Computed values

crystal	space group	case	functional	remark	result	experiment
half-Heusler NbCoSb	F-43m	-	vdW-DF2	-	mean magnitude of the group velocity on the Fermi surface 1.667 10⁵ m/s	-
B2 YMg	-	-	DFT (PBEsol)	-	density of electronic states g(E) within roughly 0.2 eV on either side of the Fermi level 1.238 states/eV per atom; mean magnitude of the group velocity on the Fermi surface 2.926 10⁵ m/s	-
HfNbTi2O8	Cmmm	-	DFT (PBEsol)	-	highest spin moment of any atom 0.219 μ_B	-
Heusler VNi2Sn	Fm-3m	-	DFT (PBE)	doubtful	magnetic moment 0.18 Bohr magnetons per atom	-
CSi3	#115	-	DFT (PBE)	-	cell volume per atom 15.1 Å³/atom	-
KCuMnS2	#119	-	PET-OMat-S (machine-learned potential)	-	G_VRH 14.67 GPa; E_VRH 37.97 GPa; C11 78.91 GPa; C12 12.50 GPa; C13 14.19 GPa; C33 45.24 GPa	-
HgAl5	#187	-	PET-OMAD-S (machine-learned potential)	without LO-TO splitting	highest optical phonon frequency at Γ 300 1/cm	-
GdSO4F	Pnma	-	PBE+U	-	formation energy from the elements -2.97 eV/atom	-
4H-ZnS	P63mc	-2.25% biaxial strain in the (0001) plane	rSCAN	-	energy relative to the unstrained structure 10.84 meV per atom; average in-plane stress (tensile positive) -4.007 GPa	-
NiAs-type PdSb	-	-	DFT (PBEsol)	-	ρλ figure of merit for basal-plane transport 10.07 10⁻¹⁶ Ω m²; product of resistivity and electron mean free path along the c direction 10.31 10⁻¹⁶ Ω m²	-
Ca3AsSb	#25	-	DFT (PBE)	doubtful	hole eff. mass (directional harmonic avg.) 0.677 mₑ	-
In2Te5	#87	-	r2SCAN meta-GGA	-	cell volume per atom 35.9 Å³/atom	In2Te5 (C2/c): volume 35.19 Å³/atom (diffraction)
ordered Hf0.5Zr0.5	#166	-	PET-OMat-S (machine-learned potential)	-	K_0 87 GPa	-
V2O3	#166	-1.6% biaxial strain parallel to (0001)	DFT (PBEsol)	-	strain perpendicular to the (0001) plane 4.399 %	-
Pb2AlBiO6	#225	-	DFT (PBEsol)	doubtful: the gap is so narrow that the bands may be crossed or inverted	calculated E_gap 0.08 eV	-
In6GaSb	#187	-	PET-OMAD-S (machine-learned potential)	-	cell volume per atom 25.2 Å³/atom	-
Al2TaNbS8	C2	-	DFT (PBEsol)	-	min. Nb–1NN distance 2.278 Å; largest Nb–ligand distance in the first coordination shell 2.278 Å	-
hexagonal close-packed Zn	-	+2.25% biaxial strain parallel to (11-20)	SevenNet-l3i5 (machine-learned potential)	-	cell volume per atom 15.9 Å³/atom	unstrained Zn (P63/mmc): volume 15.21 Å³/atom (diffraction)
CsPbClBr2	#123	-	DFT (PBE)	-	hole eff. mass (directional harmonic avg.) 0.187 mₑ; G_VRH 8.50 GPa; E_VRH 22.30 GPa; C11 44.05 GPa; C12 6.65 GPa; C13 7.35 GPa	-
V4CN3	#221	-	DFT (PBEsol)	-	density of electronic states g(E) within roughly 0.2 eV on either side of the Fermi level 0.758 states/eV per atom; G_VRH 203.3 GPa; E_VRH 508.7 GPa; C11 726.3 GPa; C12 148.3 GPa; C44 160.1 GPa	-
HfNF	#216	-	PET-MAD-S 1.6+D3(BJ) (machine-learned potential)	-	G_VRH 82.08 GPa; E_VRH 220.5 GPa; C11 483.1 GPa; C12 110.2 GPa; C44 43.91 GPa	-
Ca2LaTaO6	#25	-	DFT (PBEsol)	without LO-TO splitting	highest optical phonon frequency at Γ 811 1/cm	-
WC-type WN	-	-	DFT-LDA	doubtful: it includes the strain energy of another functional's geometry	formation energy from the elements -0.52 eV/atom	formation enthalpy -24.5 kJ/mol (δ, WC-type, 298 K)
AlP	-	sheet	DFT-LDA	-	IP 5.54 eV	-